Simulation summary

1. Zn2Be3Si5N10 (P1): r²SCAN magnetization M 0.0 μB/atom
2. TiNbBe4 (F-43m): r²SCAN calculated band gap Eg 0.0 eV
3. LiFe4VO8 (C2/m): r2SCAN+U formation energy from the elements -1.9 eV per atom
4. EuThF6 (P-6m2): r²SCAN volumetric mass density 7.53 g/cm3, E_hull (compound itself excluded from the hull) 27 meV per atom, cohesive energy of the solid 5.95 eV per atom, DOS(EF) 1.00 per eV per atom
5. LiRhH3 (P6_3/mmc): r²SCAN volumetric mass density 4.41 g/cm3, E_hull (compound itself excluded from the hull) 94 meV per atom, cohesive energy of the solid 3.08 eV per atom, DOS(EF) 0.20 per eV per atom
6. In2Ga3P3S3 (Pmm2): HSE calculated band gap Eg 2.2 eV
7. CsSnSb (P6_3mc): HSEsol calculated smallest valence-to-conduction band separation at the same k-point 0.59 eV, volumetric mass density 5.18 g/cm3, E_hull (compound itself excluded from the hull) -5 meV per atom
8. ThSeS (P-62m): HSE calculated smallest valence-to-conduction band separation at the same k-point 0.92 eV
9. NaSnP (P6_3mc): GGA-PBE calculated smallest valence-to-conduction band separation at the same k-point 0.97 eV
10. LaSnSbP (P4/nmm): r²SCAN magnetization M 0.0 μB/atom
11. Hg3ZnTe2Cl4 (P6_3mc): HSE calculated smallest valence-to-conduction band separation at the same k-point 4.02 eV
12. CaTe2O5 (P2_1/c): r²SCAN calculated band gap Eg 3.9 eV
13. Cs5GdS4 (I222): GGA-PBE magnetization M 0.7 μB/atom
14. Bi2Mn2Ru3O13 (Cm): r²SCAN average volume per atom 13 Å³ per atom
15. CsBaTe2 (C2/m): HSEsol magnetization M 0.0 μB/atom
16. Rb2NaInP2 (Ibam): r²SCAN volumetric mass density 3.51 g/cm3, E_hull (compound itself excluded from the hull) -65 meV per atom, cohesive energy of the solid 2.54 eV per atom
17. BaPaUO6 (P4/nmm): r2SCAN+U B0 149 GPa, shear modulus μ 52 GPa, Young's modulus (Y) 139 GPa
18. PtS (P4_2/mmc): HSE06 with spin-orbit coupling calculated band gap Eg 1.5 eV; vs lab value: optical gap 0.8 eV (298 K)
19. NaTaO3 (R-3): r²SCAN volumetric mass density 6.52 g/cm3, E_hull (compound itself excluded from the hull) 28 meV per atom, cohesive energy of the solid 6.38 eV per atom; vs lab value: NaTaO3 (perovskite type, Pnma): density 7.119 g/cm³ (X-ray cell volume)
20. TaAs2 (C2/m): GGA-PBE shear modulus μ 96.9 GPa, Young's modulus (Y) 234 GPa
21. CsAgCl2 (Cmcm): r²SCAN average volume per atom 30 Å³ per atom; vs lab value: volume 29.84 Å³/atom (diffraction)
22. Ba(BF4)2 (C2/m): r²SCAN average volume per atom 13 Å³ per atom; vs lab value: volume 12.61 Å³/atom (200 K, diffraction)
23. Cs2VCl5 (P4/mmm), double counting: following, kelvin: 600: PBEsol+DMFT at 600 K magnetic-ion contribution to the states at the poorer edge of that gap 82 %
24. CoRuP (P4/nmm): r²SCAN average volume per atom 13 Å³ per atom
25. CsAu (F-43m): r²SCAN magnetization M 0.0 μB/atom
26. RuO2F (C2/c): a test of r2SCAN's magnetic order (no splitting calculated) average altermagnetic spin splitting (HSE06) 0.000 eV
27. Eu(OH)2 (Pnma): GGA-PBE average volume per atom 12 Å³ per atom
28. CaCO3 (P2_12_12_1): GGA-PBE average volume per atom 13 Å³ per atom; vs lab value: volume 12.11 Å³/atom (diffraction)
29. K2C2 (I4_1/acd): r²SCAN average volume per atom 26 Å³ per atom; vs lab value: volume 26.00 Å³/atom (diffraction)
30. PCl4 (P2_1): r2SCAN+D4 magnetization M 0.0 μB/atom
31. tetrataenite (FeNi): GGA-PBE net magnetisation μ0M calculated with the PBE functional 1.69 T
32. CsCu2ICl2 (Cmcm): r2SCAN+rVV10 formation energy from the elements -1.1 eV per atom